Simulation summary

## IrIn6 (P4/mmm)
HISS results
volume: 23.7 Å³/atom

## C4Hf2NbSi (P3m1, trigonal)
HISS results
volume: 13.9 Å³/atom

## AsSe2Tl (R3m, rhombohedral)
LDA results
volume: 24.2 Å³/atom
experiment: AsSe2Tl (P21/c): volume 27.29 Å³/atom (293 K, diffraction)

## CuGaMg2S4 (I-42m, tetragonal)
PET-OMAD-S (machine-learned potential) results
volume: 20.3 Å³/atom

## GeO8Zr3 (I-42m, tetragonal)
PET-OMat-S (machine-learned potential) results
volume: 11.2 Å³/atom
experiment: volume 10.91 Å³/atom (diffraction)

## LaNbO4 (P2/c)
r²SCAN+D3(BJ)-ATM results
volume: 13.7 Å³/atom
experiment: LaNbO4 (C2/c): volume 13.95 Å³/atom (diffraction)

## Ag2LaMgZn2 (P-3m1, trigonal)
PET-MAD-S 1.6 (machine-learned potential) results
volume: 20.5 Å³/atom

## In3AlAs2Sb2 (Cmm2)
PBEsol results
volume: 29.9 Å³/atom

## L12-ordered CoPt3, (001) biaxial strain, ε = +1.5%
PBEsol results
volume: 14.2 Å³/atom
experiment: unstrained CoPt3 (Pm-3m): volume 14.06 Å³/atom (diffraction)

## BrCd2Cl5Cs2 (Cm, monoclinic)
PBEsol results
volume: 29.0 Å³/atom

## Ge2HfO7Sn (C2, monoclinic)
PBEsol results
volume: 13.6 Å³/atom

## Cs2K2BeBi2 (R3m)
r2SCAN results
volume: 48.4 Å³/atom

## Al4GaInN3P3 (Cm, monoclinic)
HSE06 results
volume: 15.7 Å³/atom

## CoGeNb (P63mc, hexagonal)
optB86b-vdW results
volume: 14.6 Å³/atom

## TiNbMo2 (Fm-3m)
PET-OMAD-S (machine-learned potential) results
volume: 15.8 Å³/atom

## Cd2InN (P63/mmc, hexagonal)
r²SCAN+D3(BJ) results
volume: 18.6 Å³/atom

## HgMg3Se3Te (P3m1)
PBEsol+D3 results
volume: 27.6 Å³/atom

## ZrTi2Pd (P4/mmm)
r²SCAN+rVV10 results
volume: 17.5 Å³/atom

## MoPdTi (P4/nmm, tetragonal)
r2SCAN results
volume: 15.5 Å³/atom

## Ti2CGe MAX phase (P63/mmc)
MS-PBEl results
volume: 13.3 Å³/atom

## Si3C (R3m), at 2.5 GPa
vdW-DF2 results
volume: 15.5 Å³/atom

## hexagonal close-packed Pb, initial symmetry C2/m
BEEF-vdW results
volume: 33.0 Å³/atom
experiment: volume 29.31 Å³/atom (diffraction)

## As3BIn4Sb2 (Cm, monoclinic)
r²SCAN+rVV10 results
volume: 27.0 Å³/atom

## SbTeY2 (R-3m, rhombohedral)
optB88-vdW results
volume: 29.6 Å³/atom